TASK gives Ni2PtRu6 (space group P-3m1) (under an applied pressure of 1.5 GPa) a DOS within ~0.2 eV of EF of 1.169 states/eV per atom.

MACE-MPA-0 (machine-learned potential) gives Bi5Ir2O12 (space group C2/m) (under +0.75% shear between [001] and [010]) an E_strain of 0.092 meV/atom and a τ_shear of 0.258 GPa.

PBEsol+DMFT gives Fe2Ni3Pt5 (space group C2/m) a highest long-lived on-site d-electron moment in the paramagnetic (PM) phase of 2.650 μ_B and a highest instantaneous on-site magnetic moment of the d electrons of 2.853 μ_B.

HSE06 gives LiLa2FeO6 (space group R-3) (-0.75% uniaxial strain along [0001]) (remark: not the ground state) a unit-cell parameter a of 5.460 Å, a lattice parameter c of 12.96 Å, a crystal density of 6.503 g/cm^3, an average nearest-neighbor distance of 1.974 Å, a shortest O nearest-neighbour distance of 1.831 Å and a largest O–ligand distance in the first coordination shell of 2.034 Å.

r2SCAN gives O4PSc (space group Cmcm) a bulk elastic modulus of 103 GPa.

PET-MAD-S 1.6 (machine-learned potential) gives B2 CdLa an isotropic aggregate VP of 2.975 km/s, a vt (polycrystal) of 1.229 km/s and a Debye temperature derived from elastic moduli of 133.1 K.

r2SCAN predicts that Bi2SbZr3 (space group Cmcm) has a largest Bi–ligand distance in the first coordination shell of 3.354 Å.

HSE03 gives Al4LaPd5 (space group P4/mmm) a calculated bandgap of 0.00 eV.

HSE06 predicts that AgAsLi2S3Se (space group Cm) (-2.4% (100) biaxial strain) has a calculated bandgap of 2.43 eV.

SOGGA predicts that Fe12GaGe3 (space group Imm2) (spins ferromagnetic) (remark: doubtful: it includes the strain energy of another functional's geometry) has a formation enthalpy of -0.17 eV atom⁻¹.

WC gives HfAg4Zn (space group F-43m) (remark: doubtful: it includes the strain energy of another functional's geometry) a formation enthalpy of 0.14 eV atom⁻¹.

LDA (VWN) gives CoIrTi6 (space group I4/mmm) a net magnetic moment μ of 0.06 μ_B/atom.

HSE06+D3(BJ) gives C6H6N2O2Te (space group P-1) (under an applied pressure of 1 GPa) a calculated smallest direct gap of 2.974 eV and a hole effective mass mh* harmonically averaged over directions of 1.871 mₑ.

LDA predicts that CoAuCu4Sn6 (space group P-3m1) (remark: doubtful: it includes the strain energy of another functional's geometry) has a formation enthalpy of -0.10 eV atom⁻¹.

PET-MAD-S 1.6 (machine-learned potential) predicts that Ag3Pd3Sn2 (space group R3m) (remark: without LO-TO splitting) has a maximum zone-center phonon frequency (no LO-TO splitting) of 159 cm-1.

r2SCAN gives ordered Ba0.5Sr0.5RuO3 (space group P63/mmc) a unit-cell parameter a of 5.678 Å, a lattice parameter c of 9.375 Å, a crystal density of 6.636 g/cm^3, an average nearest-neighbor distance of 2.155 Å, a shortest O nearest-neighbour distance of 1.978 Å and a largest O–ligand distance in the first coordination shell of 1.994 Å.

SevenNet-l3i5 (machine-learned potential) gives AgAl5Ni2 (space group Imm2) a formation enthalpy of -0.24 eV atom⁻¹.

r2SCAN predicts that AuCu3 (space group I4/mmm) (+1.5% uniaxial strain along [001]) has a volume of 13.1 Å³ per atom. Experiment gives unstrained AuCu3 (Pm-3m) a volume of 13.08 Å³/atom (diffraction).

vdW-DF gives AgCa2Cl6Li (space group R3) a hole effective mass mh* harmonically averaged over directions of 3.561 mₑ.

PET-MAD-S 1.6 (machine-learned potential) predicts that ordered PbSe0.5S1.5 (space group Cmmm) has a Hill shear modulus of 23.06 GPa, a modulus of elasticity (Hill average) of 59.98 GPa, a max. Γ phonon freq. (computed cell) of 461.4 cm-1, an energy relative to the ordered Fmm2 structure of -3.205 meV/atom, a VRH Poisson's ratio of 0.300 and an isotropic aggregate VP of 3.510 km/s.

PET-OMat-S (machine-learned potential) gives CrN2Zr (space group P-6) a bulk elastic modulus of 200 GPa.

rVV10 predicts that BiS3Sb3 (space group R-3m) has a volume of 28.0 Å³ per atom.

HSE06 predicts that EuLiP (space group P63/mmc) has a DOS within ~0.2 eV of EF of 0.019 states/eV per atom and a largest atomic spin magnetic moment of 6.703 μ_B.

PET-MAD-S 1.6 (machine-learned potential) gives AuGaNb (space group P-6m2) a formation enthalpy of -0.21 eV atom⁻¹.